DFT results

r2SCAN+rVV10 predicts that BiCu3S8 (space group R-3) has an atomic volume of 18.0 Å³/atom.
r2SCAN+rVV10 gives NaCaGaN2 (sodium calcium gallium nitride) (space group P2/m) a magnetic moment of 0.00 Bohr magnetons per atom.
r2SCAN+rVV10 gives Fe2VS4 (iron vanadium sulfide) (space group Fdd2) an E_f of -0.76 eV/atom.
r2SCAN meta-GGA gives TiMoAs2 (space group Pmc21) a bulk modulus B_0 of 143 GPa.
r2SCAN+U gives KFeOF2 (space group Cm) a maximum magnetic moment on an individual atom of 3.80 μ_B, a net magnetization of 0.00 T and an energy by which FM order is favored over the best competing order of -267 meV per magnetic atom.
r2SCAN meta-GGA gives intermetallic MnFe2Co (space group P4/mmm) a maximum magnetic moment on an individual atom of 3.34 μ_B, a net magnetization of 0.00 T, an absolute DOS spin polarization at E_F of 0.0 % and an energy by which FM order is favored over the best competing order of -14 meV per magnetic atom.
DD-r2SCANH with spin-orbit coupling gives NaLuSi2O6 (space group C2/c) a calculated band gap of 8.84 eV.
r2SCAN meta-GGA gives beta-sodium ferrite an E_f of -1.80 eV/atom. Experiment gives it a formation enthalpy of -698.3 kJ/mol (orthorhombic, 298 K).
DFT (PBE) predicts that Eu2OBr2 (space group Ibam) has a ρ of 5.92 g cm⁻³, an energy above the convex hull of competing phases of 5 meV atom⁻¹, a cohesive energy (E_coh) of 4.31 eV/atom and a total DOS at the Fermi energy of 0.19 per eV per atom.
r2SCAN+rVV10 gives Mn2Sb3O10 (space group C2/m) a maximum magnetic moment on an individual atom of 3.78 μ_B, a net magnetization of 0.00 T and an energy by which FM order is favored over the best competing order of -9 meV per magnetic atom.
HSE06 hybrid DFT gives PbHfO3 (space group R3c) an atomic volume of 14.4 Å³/atom. In experiments on PbHfO3 (Pbam), the volume is 14.12 Å³/atom (diffraction).
r2SCAN meta-GGA gives LiMgMn2S4 (lithium magnesium manganese sulfide) (space group Pmn2_1) an atomic volume of 21.1 Å³/atom.
r2SCAN+U predicts that MnB2O4 (space group C2/c) has an E_f of -2.50 eV/atom.
DFT (PBEsol) gives LaTaO4 (space group Cmc21) a ρ of 7.88 g cm⁻³.
HSE06 hybrid DFT gives LiAuS2 (lithium gold sulfide) (space group C2/m) a calculated direct gap E_g^dir of 1.81 eV.
DFT (PBE) predicts that Ag3SrTa3O10 (space group Fmm2) has a magnetic moment of 0.00 Bohr magnetons per atom.